| Formula | Symmetry | Case | Functional | Remark | Highest zone-center phonon [cm⁻¹] | observed |
|---|---|---|---|---|---|---|
| Sr2ZnO2I2 | C2/m | - | GGA-PBEsol | without LO-TO splitting | 647 | - |
| scandium aluminum silicide (Sc2AlSi2) | Immm, orthorhombic | - | MACE-MPA-0 (machine-learned potential) | without LO-TO splitting | 409 | - |
| SrPtZn intermetallic | P-6m2, hexagonal | - | GGA-PBEsol | without LO-TO splitting | 202 | - |
| indium selenide (InSe) | C2/m, monoclinic | - | HSE06+D3 | without LO-TO splitting | 228 | InSe (gamma (layered), R3m): highest zone-centre phonon = 227 cm⁻¹ (Raman) |
| LiAsCO | Cmcm | - | HSE06+D3(BJ) | without LO-TO splitting | 1861 | - |
| VNbMoP3 | R3 | -1.6% biaxial strain in the (0001) plane | HSE | without LO-TO splitting | 432 | - |
| Lu4SnC2Sb | P-6m2, hexagonal | on the lattice of Sc4SnC2Sb | r²SCAN | without LO-TO splitting | 571 | - |
| L12 PtCu3 | - | +1.2% biaxial strain in the (001) plane | SevenNet-0 (machine-learned potential) | without LO-TO splitting | 214 | - |
| HfZrSe2Te2 | P-3m1, trigonal | +1% biaxial strain in the (0001) plane | rVV10 | without LO-TO splitting | 212 | - |
| ZrRh3 intermetallic | Pm-3m, cubic | on the lattice of TiRh3 | r²SCAN | without LO-TO splitting | 260 | - |
| 3R-MoSe2 | - | +1.5% uniaxial strain along [1-100] | HSE06+D3 | without LO-TO splitting | 369 | MoSe2 (monolayer, P63/mmc): highest zone-centre phonon = 355.1 cm⁻¹ (monolayer, 4 K, near-resonant Raman) |
| strontium palladium telluride (SrPdTe) | F-43m, cubic | - | rVV10 | without LO-TO splitting | 137 | - |